DFT results

| Formula | Space group | Case | Functional | Remark | Result | experiment |
|---|---|---|---|---|---|---|
| rhombohedral PbSi2Ge2C5 | R3m, no. 160 | - | PET-OMat-S (machine-learned potential) | - | bulk modulus 152 GPa | - |
| monoclinic ordered Sb2S1.5Te1.5 | Cm, no. 8 | sheet, 2 layers thick | PBE+D3(BJ) | - | hole mass (harmonic mean over directions) 0.459 m_e | - |
| tetragonal Fe2Co3Al intermetallic | P4/mmm, no. 123 | (110) surface, film thickness 4.0 Å | DFT (PBE) | - | surface energy 2.15 J/m2 | - |
| monoclinic TiNbAl6 intermetallic | C2/m, no. 12 | - | DFT-LDA | - | density of states within about 0.4 eV of the Fermi level 0.327 states/eV per atom | - |
| monoclinic Cu2AgTeS3Cl | Cm, no. 8 | - | rSCAN | doubtful: it includes the strain energy of another functional's geometry | energy of formation -0.30 eV/atom | - |
| rutile TiO2 | P42/mnm, no. 136 | - | MACE-MPA-0+D3(BJ) (machine-learned potential) | - | volume 10.5 Å³/atom | volume = 10.40 Å³/atom (diffraction) |
| trigonal TiSSe | P3m1, no. 156 | - | PET-OMAD-S (machine-learned potential) | doubtful: it includes the strain energy of another functional's geometry | energy of formation -1.26 eV/atom | - |
| cubic calcium osmium hydride (Ca2OsH6) | Fm-3m, no. 225 | - | DFT (PBEsol) | - | volume 10.1 Å³/atom | - |
| orthorhombic gallium aluminum arsenide (Ga2AlAs3) | Cmc21, no. 36 | (110) surface, film thickness 11.8 Å | HSE06@PBE | - | theoretical smallest direct gap 2.088 eV | - |
| rhombohedral ordered Ga0.5Al0.5Sb | R3m, no. 160 | Zn replacing Ga (ZnGa), x_Zn = 25% | PBE+D3(BJ) | - | theoretical gap between filled and empty levels 0.000 eV | - |
| orthorhombic zirconium telluride (ZrTe5) | Cmcm, no. 63 | - | r2SCAN+D3(BJ) | - | energy of formation -0.57 eV/atom | - |
| rhombohedral ordered Mg0.5Zn0.5O | R3m, no. 160 | neutral Mg vacancy defect (VMg), pure-element reservoirs, 28-atom supercell | DFT (PBE) | doubtful: it includes the strain energy of another functional's geometry | defect formation energy 8.47 eV | - |
| Pb3S2Se | P-1 | P substituting for S (site 3 of 3), 1 in 12 | r2SCAN meta-GGA | - | theoretical widest gap near the Fermi level 0.567 eV; theoretical gap between filled and empty levels 0.000 eV | - |
| B2 PdIn | - | - | DFT (PBEsol) | - | volume 17.1 Å³/atom | - |
| hexagonal indium sulfide (InS) | P63/mmc, no. 194 | sheet, 3 layers thick | PBE+D3 | - | electron affinity 4.60 eV | - |
| monoclinic MgGeO2 | P21/m, no. 11 | - | PBE+D3(BJ) | - | hole mass (harmonic mean over directions) 0.977 m_e | - |
| monoclinic SnGe3SSe3 | Pm, no. 6 | Bi replacing Se (BiSe) (next to 2 Ge and 1 Sn), 1 out of 12 | r2SCAN+rVV10 | - | theoretical widest gap near the Fermi level 0.498 eV; theoretical gap between filled and empty levels 0.000 eV | - |
| TaSiC2 | P63mc | Fe substituting for Si, 1 in 8 | DFT (PBE) | - | lattice constant a 3.240 Å; lattice constant c 10.99 Å; mean distance from the doped site to its 4 nearest neighbours 2.043 Å; change in volume per atom 0.184 % | - |
| Hf3SnSe2S6 | - | neutral Se vacancy defect (VSe) in a sheet, simulation box of 36 atoms | DFT (PBEsol) | - | electron affinity 5.39 eV | - |
| hexagonal lead bromide (PbBr2) | P63mc, no. 186 | sheet, 1-layer | HSE03 | - | electron affinity 4.10 eV | - |
| monoclinic NbSnS3Se | Cm, no. 8 | N replacing S (NS) (site 5 of 6), 1 out of 18 | r2SCAN+D3(BJ) | - | substitution energy 1.34 eV | - |
| rock-salt BN | - | - | MACE-MPA-0 (machine-learned potential) | - | volume 5.3 Å³/atom | BN (F-43m): volume = 5.91 Å³/atom (diffraction) |
| Al6As2PSb3 | P31m | - | PBE+D3(BJ) | - | volume 25.7 Å³/atom | - |
| orthorhombic Si9C | Imm2, no. 44 | - | MACE-MPA-0 (machine-learned potential) | - | shear modulus (Hill average) 43.58 GPa; Young's modulus (Hill average) 109.7 GPa | - |
| rhombohedral InAl4P3As2 | R3m, no. 160 | (11-20) surface, film thickness 6.0 Å | LAK | doubtful: it includes the strain energy of another functional's geometry | surface energy 0.94 J/m2 | - |
| rhombohedral MgPb intermetallic | R-3m, no. 166 | (10-10) surface, film thickness 9.3 Å | r2SCAN meta-GGA | - | work function 3.75 eV | - |
| Pd3RuPt2Si3 | Amm2 | - | MACE-MPA-0 (machine-learned potential) | - | energy of formation -0.63 eV/atom | - |
| monoclinic LiNH2O3 | P21/c, no. 14 | sheet, 1-layer | r2SCAN meta-GGA | doubtful | hole mass (harmonic mean over directions) 4.157 m_e | - |
| rock-salt LiCl | Fm-3m, no. 225 | (001) surface, film thickness 7.7 Å | PET-OMat-S (machine-learned potential) | - | surface energy 0.13 J/m2 | - |
| cubic Au | Fm-3m, no. 225 | (110) surface, film thickness 13.0 Å | DFT (PBEsol) | - | work function 5.00 eV | work function = 5.37 eV (fcc, (110) face) |
| hexagonal TaWS2Se2 | P-6m2, no. 187 | Bi replacing Ta (BiTa), x_Bi = 11.1% | PBE+D3(BJ) | - | lattice constant a 3.293 Å; lattice constant c 12.49 Å; mean distance from the doped site to its 6 nearest neighbours 2.787 Å; change in volume per atom 1.254 % | - |
| zinc-blende ZnSe | F-43m, no. 216 | (110) surface, film thickness 18.3 Å | HSE06@PBE | - | ionization energy 6.36 eV | ionisation energy = 6.82 eV ((110) face, photothreshold) |